| crystal | symmetry | system | method | remark | result | measured |
|---|---|---|---|---|---|---|
| BiIn2GaS6 (bismuth indium gallium sulfide) | P21/m | - | r2SCAN+rVV10 | - | formation energy from the elements -0.7 eV atom⁻¹ | - |
| BeSnP2 | I-42d | - | HSE06 | - | computed Eg^dir 1.77 eV; computed band gap including spin-orbit coupling 1.61 eV | - |
| Zn4InGaO7 (zinc indium gallium oxide) | P63/mmc | - | HSE06 | - | computed Eg 2.8 eV | Zn4InGaO7 (amorphous): optical gap 2.85 eV (298 K, nominal target composition, film Zn content differs, Tauc plot) |
| Ti4C3N | R-3m | (01-18) surface | r2SCAN+rVV10 | - | E_vac − EF 3.9 eV | - |
| L12 Al3Dy | - | - | r2SCAN | - | lowest formation energy of an AB + BA antisite defect pair 3.60 eV | - |
| Ac2InTe | Cmcm | - | r2SCAN | - | atomic volume 37 Å3/atom | - |
| SrCu2O2 (strontium copper oxide) | I41/amd | - | r2SCAN | - | modulus of rigidity (G) 29 GPa; Young's modulus (Y) 79 GPa | - |
| KGaGe (potassium gallium germanide) | P63/mmc | (11-23) surface | r2SCAN | - | surface energy σ 0.6 J/m² | - |
| Co2GaGe2 (cobalt gallium germanide) | P-3m1 | - | PBEsol | - | formation energy from the elements -0.3 eV atom⁻¹ | - |
| AlGa2AsTe3 | Cm | - | HSE06 | - | net spin moment 0.0 μ_B/atom | - |
| Cu5V2O10 (copper vanadium oxide) | P21/c | - | r2SCAN+U | - | modulus of rigidity (G) 36 GPa; Young's modulus (Y) 90 GPa | - |
| ScSr2SbO6 | P21/c | - | DD-RSH-CAM with spin-orbit coupling | - | computed DD-RSH-CAM minimum direct gap minus fundamental gap 0.00 eV | - |
| Sc6AsS5 | C2/m | - | r2SCAN | - | atomic volume 18 Å3/atom | - |
| CaHfIr2 intermetallic | P4/mmm | - | r2SCAN | - | net spin moment 0.0 μ_B/atom | - |
| Sr2Cu2CoO2Se2 | I4/mmm | (105) surface | band alignment (HSE06, as a correction to r2SCAN+rVV10) | - | lower of the HSE06 electron and hole injection barriers from InP -1.06 eV; HSE06 valence band offset (hole barrier) from InP at the most stable surface -1.06 eV; HSE06 conduction band offset relative to InP for the most stable surface 1.96 eV | - |
| SnCu2SeS2 | Cc | - | HSE06 | - | computed Eg^dir 0.56 eV; computed band gap including spin-orbit coupling 0.56 eV | - |
| Y8Ni8CuBi7 intermetallic | F-43m | (110) surface, no spin | r2SCAN | - | surface energy σ 1.1 J/m² | - |
| Sc6Mg2O (scandium magnesium oxide) | P-3m1 | - | r2SCAN | - | ρ_calc 2.93 g/cm^3; formation energy with respect to competing phases 36 meV atom⁻¹; cohesive energy (E_coh) 4.09 eV atom⁻¹; electronic density of states at the Fermi level N(EF) 0.84 per eV per atom | - |
| LaPd2Pt3 intermetallic | P6/mmm | pH: 7 | a Pourbaix diagram (r2SCAN, with tabulated energies of ions and oxides) | - | ΔG_pbx (pH 7, 0 V) 0.29 eV atom⁻¹; proportion of atoms other than O and H forming aqueous or gaseous species at 0 V and pH 7 17 %; Pilling–Bedworth ratio for the O-containing solids formed at pH 7 and 0 V 0.0 | - |
| V3Mn2AgCa2O12 | I41/acd | - | r2SCAN+U | - | site magnetic moment (max.) 4.15 μ_B; magnetization 0.00 T; ferromagnetic stabilization energy relative to the lowest competing magnetic order -2 meV per magnetic atom | - |
| calcium magnesium oxide | Pmmn | - | r2SCAN+rVV10 | - | ρ_calc 3.48 g/cm^3; formation energy with respect to competing phases 95 meV atom⁻¹; cohesive energy (E_coh) 5.49 eV atom⁻¹ | - |
| CdCuAgSiSe4 | Pc | - | HSE06 | - | computed Eg 1.5 eV | - |
| MnNi5 intermetallic | Cmmm | (131) surface | r2SCAN | on (131), next to Ni | r²SCAN barrier height ΔE‡ for dissociating adsorbed H2 0.04 eV; transition-state energy ETS for dissociative adsorption of H2 (r²SCAN) -0.29 eV | - |
| lanthanum pentaphosphide | P21/m | (012) surface | r2SCAN | - | surface energy σ 0.7 J/m² | - |
| Pd6CuZn2 | P42/mnm | (001) surface | r2SCAN | - | E_vac − EF 4.8 eV | - |
| Ca3ZrSi2O9 | P21/c | - | r2SCAN+U, scaled to measurement | - | Mn²⁺ luminescence energy from r2SCAN+U 2.13 eV | - |
| ordered Bi2Te1.5S1.5 | R3m | neutral v_S | r2SCAN+rVV10 | - | M_tot(with vacancy) − M_tot(pristine) 0.00 μ_B | - |
| HgAg2SiSe4 | I-42m | (001) surface | r2SCAN+rVV10 | may be polar | surface energy σ 1.1 J/m² | - |
| TaBeB (tantalum beryllium boride) | P-6m2 | - | r2SCAN | - | atomic volume 10 Å3/atom | - |
| Ga2GeSe | I-42d | - | r2SCAN, averaged at 300 K, over all directions | - | average hole effective mass 0.52 m₀ | - |
| SrCdAl3 intermetallic | I-4m2 | - | r2SCAN | - | rms electron velocity at the Fermi level 8.96 10⁵ m/s; plasma frequency ωp along a 5.10 eV; plasma frequency ωp along b 5.10 eV; plasma frequency ωp along c 2.97 eV | - |
| MgZr4O4N | I4/m | no spin | r2SCAN | - | computed Eg 0.0 eV | - |